Computed values

Experimentally, RbI (Fm-3m) has a longitudinal speed of sound of 2.24 km/s (298 K), a transverse speed of sound of 1.198 km/s (298 K) and a Debye temperature of 115 K (NaCl type). Calculations on rock-salt RbI with LAK yield a longitudinal wave velocity v_l of 2.48 km/s, a transverse elastic wave velocity of 1.32 km/s and a T_D of 110 K.
When ZnCu (Pm-3m) is measured, the Debye temperature is 291 K (calorimetric, specific heat below 4.2 K). Calculations on beta-brass (ZnCu) (Pm-3m) with revPBE yield a longitudinal wave velocity v_l of 4.28 km/s, a transverse elastic wave velocity of 1.97 km/s and a T_D of 242 K.
In the lab, VN (Fm-3m) shows a Debye temperature of 527 K (NaCl type, 298 K, diffraction, X-ray Debye-Waller factors). Calculations on rock-salt VN (Fm-3m) with revPBE+D3 yield a longitudinal wave velocity v_l of 9.47 km/s, a transverse elastic wave velocity of 5.21 km/s and a T_D of 840 K.
Experimentally, Sb2Te3 (R-3m) has a longitudinal speed of sound of 2900 m/s, or 2.9 km/s (bulk reference value), a transverse speed of sound of 1.75 km/s (polycrystal, 300 K, resonant ultrasound) and a Debye temperature of 157 K. With DFT (PBE), we obtain for rhombohedral Sb2Te3 (R-3m) a longitudinal wave velocity v_l of 2.32 km/s, a transverse elastic wave velocity of 1.42 km/s and a T_D of 131 K.
In the lab, NiF2 (P42/mnm) shows a longitudinal speed of sound of 6.147 km/s (rutile, 300 K, isotropic Hill average from single-crystal elastic constants, ultrasonic pulse), a transverse speed of sound of 3.088 km/s (rutile, 300 K, isotropic Hill average from single-crystal elastic constants, ultrasonic pulse) and a Debye temperature of 461.9 K (rutile, 300 K, from elastic constants, from Hill average sound velocities at room temperature, ultrasonic pulse). Calculations on rutile NiF2 (P4_2/mnm) with optB86b-vdW yield a longitudinal wave velocity v_l of 5.88 km/s, a transverse elastic wave velocity of 2.73 km/s and a T_D of 397 K.
Experiment gives CuCa2O3 (Immm) a Debye temperature of 521 K (single crystal, calorimetric, heat capacity). Calculations on CuCa2O3 (Immm) with DFT-LDA yield a longitudinal wave velocity v_l of 7.26 km/s, a transverse elastic wave velocity of 4.09 km/s and a T_D of 586 K.
Experimentally, SiC (F-43m) has a longitudinal speed of sound of 11.2 km/s (cubic) and a Debye temperature of 1200 K (3C, quoted as acoustic-phonon Debye temperature, approximate). Experimentally, SiC (phase not stated) has a transverse speed of sound of 7.2 km/s (ceramic, armour-grade tile, density 3.155 g/cm3, ultrasonic). With vdW-DF2, we obtain for 3C-SiC (F-43m) a longitudinal wave velocity v_l of 12.0 km/s, a transverse elastic wave velocity of 7.84 km/s and a T_D of 1149 K.
When InCuTe2 (I-42d) is measured, the longitudinal speed of sound is 3.52 km/s (at room temperature, by ultrasonic pulse-echo, on a polycrystal), the transverse speed of sound is 1.853 km/s (polycrystal, 295 K, ultrasonic pulse-echo) and the Debye temperature is 195 K (chalcopyrite). Calculations on chalcopyrite InCuTe2 with RPBE yield a longitudinal wave velocity v_l of 3.34 km/s, a transverse elastic wave velocity of 1.83 km/s and a T_D of 188 K.
Calculations on NdAlGe (I41md) with vdW-DF-cx yield a longitudinal wave velocity v_l of 5.11 km/s, a transverse elastic wave velocity of 3.07 km/s and a T_D of 360 K.
Calculations on Bi4Pd3Ce3 (I-43d) with revTPSS yield a longitudinal wave velocity v_l of 3.65 km/s, a transverse elastic wave velocity of 1.97 km/s and a T_D of 226 K.
Experiment gives CdSiP2 (I-42d) a Debye temperature of 282 K (chalcopyrite). Calculations on CdSiP2 (I-42d) with AM05 yield a longitudinal wave velocity v_l of 5.82 km/s, a transverse elastic wave velocity of 3.20 km/s and a T_D of 382 K.
As measured, Pb2Pd (I4/mcm) has a Debye temperature of 152 K (calorimetric, low-temperature specific heat). With r2SCAN meta-GGA, we obtain for Pb2Pd (I4/mcm) a longitudinal wave velocity v_l of 2.86 km/s, a transverse elastic wave velocity of 1.25 km/s and a T_D of 145 K.